Calculated properties

Formula; Space group; System; Method; Remark; Atomic volume [Å^3/atom]; experiment
O3-NaRhO₂; -; ε_biax = +1.5% in the (0001) plane; PET-OMat-S (machine-learned potential); -; 11.3; unstrained NaRhO2 (R-3m): volume = 10.75 Å³/atom (diffraction)
LiHgPO4; Pnma; -; DFT-PBEsol; -; 12.1; LiHgPO4 (P-421m): volume = 12.14 Å³/atom (293 K, diffraction)
ordered Sc₀.₈Al₀.₂N; C2/m, no. 12; -; DFT (r2SCAN); -; 10.8; -
ilmenite magnesium titanate; -; at 2.5 GPa; rigid-ion Morse (force field); -; 10.4; MgTiO3 (R-3) at ambient pressure: volume = 10.25 Å³/atom (diffraction)
Cs₂CuInCl₆; Fm3̄m, no. 225; -; PET-MAD-S 1.6 (machine-learned potential); -; 26.7; -
LiPd; P6̄m2, no. 187; ε_biax = +3% in the (101̄0) plane; DFT-PBEsol; -; 14.0; unstrained LiPd (P-6m2): volume = 13.85 Å³/atom (diffraction)
epsilon-FeSi-type nickel monosilicide; -; -; DFT-PBEsol; -; 11.2; NiSi (Pnma): volume = 12.15 Å³/atom (diffraction)
Co₂NiSi₆; I4/mmm, no. 139; -2% [100] uniaxial strain; DFT (r2SCAN); -; 12.5; -
zirconium silicate; F4̄3m, no. 216; -; rigid-ion Morse (force field); -; 24.4; ZrSiO4 (I41/amd): volume = 10.91 Å³/atom (diffraction)
ordered CoGe₀.₂₅Si₀.₇₅; R3, no. 146; -; MACE-MPA-0+D3(BJ) (machine-learned potential); -; 10.8; -
CuBiSe₂; R3m, no. 160; -; PET-OMat-S (machine-learned potential); -; 27.5; -
ZrTi3O8; Cm; +1.6% biaxial strain in the (100) plane; rigid-ion Morse (force field); -; 13.1; -
zinc-blende indium antimonide; -; -; DFT-PBEsol; -; 34.7; volume = 33.98 Å³/atom (diffraction)
CdZnSSe; P3m1, no. 156; -; Stillinger-Weber (force field); -; 23.8; -
alpha-tantalum; -; -; DFT (r2SCAN); -; 18.1; volume = 18.06 Å³/atom (diffraction)
ordered W₀.₇₅Mo₀.₂₅O₃; Amm2, no. 38; -2.4% [010] uniaxial strain; DFT (r2SCAN); -; 14.0; -
CdSn3O4; P4mm; -; PBE+D3(BJ); -; 17.6; -
Ru4GeSi3; R3; +1.5% biaxial strain in the (0001) plane; DFT-PBEsol; -; 13.5; -
SnSi5C6; P3m1; at 6 GPa; DFT-PBE; -; 11.2; -
CaAg₄Cd₂Sn; R3̄m, no. 166; -; DFT (LDA); -; 19.4; -
Zr₄Co₇Ge₆; Im3̄m, no. 229; -; DFT (LDA); -; 13.5; -
L-SbOF; Pnma; -; PET-OMat-S+D3(BJ) (machine-learned potential); -; 16.5; volume = 16.62 Å³/atom (diffraction)
NaMoSO; R3m; +1% biaxial strain in the (0001) plane; DFT (r2SCAN); -; 13.8; -
gold; Fm3̄m, no. 225; -; DFT-PBE; doubtful; 18.2; volume = 16.88 Å³/atom (293 K, diffraction)